Calculated properties

With DFT-PBEsol, we obtain for Ag6AsPO8 (R3) an average volume per atom of 14 A^3/atom. Calculations on Cs4BeP2 (R-3m) with PBE0+SOC yield an average volume per atom of 41 A^3/atom. With DFT-PBEsol, we obtain for alpha-HGaO2 an average volume per atom of 8 A^3/atom. Measurements on it find a volume of 8.19 Å³/atom (diffraction). Calculations on Zr6MnAu (Cmmm) with DFT (r2SCAN) yield an average volume per atom of 21 A^3/atom. Calculations on potassium sodium niobate (P4/mmm) with SevenNet-0 (machine-learned potential) yield an average volume per atom of 13 A^3/atom. Calculations on CaLa4N4 (I4/m) with DFT (r2SCAN) yield an average volume per atom of 21 A^3/atom. Calculations on Na2SnICl3 (Amm2) with DFT-PBEsol yield an average volume per atom of 28 A^3/atom. With MACE-MPA-0 (machine-learned potential), we obtain for Fe4Co6AlGa (C2/m) an average volume per atom of 12 A^3/atom. With SOGGA, we obtain for RuBi2 (Pnnm) an average volume per atom of 23 A^3/atom. With PET-MAD-S 1.6 (machine-learned potential), we obtain for GaAlAsSb (Cm) an average volume per atom of 21 A^3/atom. Calculations on RuCo2Ni3Al6 (P2/m) with CHGNet 0.3.0 (machine-learned potential) yield an average volume per atom of 12 A^3/atom. Calculations on Mn4Pt4Ni5 (I4/m) with PET-OMat-S (machine-learned potential) (remark: not the ground state) yield an average volume per atom of 13 A^3/atom. Calculations on CrAl3 (P63/mmc) with DFT (r2SCAN) (remark: doubtful) yield an average volume per atom of 15 A^3/atom. With DFT-PBEsol, we obtain for Mn6Fe2Co3Ge (Amm2) an average volume per atom of 11 A^3/atom. With MACE-MPA-0 (machine-learned potential), we obtain for Y3GaO (Cmcm) an average volume per atom of 21 A^3/atom. With DFT-PBEsol, we obtain for NaLa2TlS4 (P2/m) an average volume per atom of 27 A^3/atom. With DFT-PBEsol, we obtain for Cd3HgTe4 (Amm2) an average volume per atom of 36 A^3/atom. Calculations on aluminum (R-3m) with PET-OMat-S (machine-learned potential) yield an average volume per atom of 16 A^3/atom. Experiment gives Al (Fm-3m) a volume of 16.41 Å³/atom (diffraction). With DFT-PBEsol, we obtain for Nd2CuZn4Ga3 (P-4m2) an average volume per atom of 18 A^3/atom. With PET-OMAD-S (machine-learned potential), we obtain for Y3Se2 (R-3c) an average volume per atom of 26 A^3/atom. Calculations on WCr4 (I4/m) with DFT (r2SCAN) yield an average volume per atom of 12 A^3/atom. With DFT-PBEsol, we obtain for AgAuAl2O4 (P-6m2) an average volume per atom of 11 A^3/atom. Calculations on CdZn2O3 (Fmmm) with DFT (LDA) yield an average volume per atom of 10 A^3/atom. Calculations on Rb2K2Zn2SiGe (Amm2) with hybrid DFT (HSE06) yield an average volume per atom of 34 A^3/atom.